How well do first-principles methods describe GdMgAu (P-62m)?

Volume. In the lab it is 22.72 Å³/atom (diffraction). Calculations give 23.07 Å³/atom with r2SCAN, 22.78 Å³/atom with r²SCAN+rVV10 and 23.55 Å³/atom with PBE.